First-principles data

Calculations on C16H24F4CuN2 [C2] with HSE06+D3 yield an average volume per atom of 8.8 Å3/atom.

With SevenNet-0 (machine-learned potential), we obtain for Ga4Al4P5As3 [Pmm2] a frequency of the lowest Γ-point optical mode (negative values denote imaginary frequencies) of 71.31 cm⁻¹.

With r2SCAN, we obtain for La6HfSc2 [C2/m] (C2/m order with 33% unlike pairs) (remark: doubtful: it includes the strain energy of another functional's geometry) a relative energy E_rel (reference: Immm ordering) of -1.225 meV/atom.

With PBEsol, we obtain for Ru5Ni2Si2Ge2 [P3m1] an electronic DOS in a window of about ±0.4 eV centered on the Fermi energy of 0.797 states/eV per atom.

Calculations on RbGeO [I4/mmm] with r2SCAN+rVV10 yield an electronic DOS in a window of about ±0.2 eV centered on the Fermi energy of 0.174 states/eV per atom.

Calculations on hcp Ni [P63/mmc] with CHGNet 0.3.0 (machine-learned potential) yield an average volume per atom of 10.7 Å3/atom. When Ni (Fm-3m) is measured, the volume is 10.94 Å³/atom (diffraction).

With PBEsol, we obtain for UFe3B2 [P6/mmm] (+4.5% biaxial strain in the (0001) plane, other dimensions held) an electronic DOS in a window of about ±0.2 eV centered on the Fermi energy of 0.939 states/eV per atom, an elastic strain energy of 76.67 meV/atom and a ⟨σ_∥⟩ (tension positive) of 23.58 GPa.

Calculations on KHTeO3 [P-1] with r2SCAN yield a theoretical VBM–CBM gap of 3.71 eV.

With r2SCAN, we obtain for Fe3CoSi4 [R3] (ε_biax = +3.6% in the (0001) plane, all other strains zero) (remark: doubtful) an elastic strain energy of 40.31 meV/atom and a ⟨σ_∥⟩ (tension positive) of 14.99 GPa.

With LDA (VWN), we obtain for TaV2Ge2 [P4/mbm] an electronic DOS in a window of about ±0.2 eV centered on the Fermi energy of 0.883 states/eV per atom.

Calculations on Hf2ZrSnO8 [P-42m] with PET-OMat-S (machine-learned potential) yield an average volume per atom of 11.3 Å3/atom.

With PBEsol, we obtain for Pb7S5Se2 [C2/m] a frequency of the lowest Γ-point optical mode (negative values denote imaginary frequencies) of 36.75 cm⁻¹.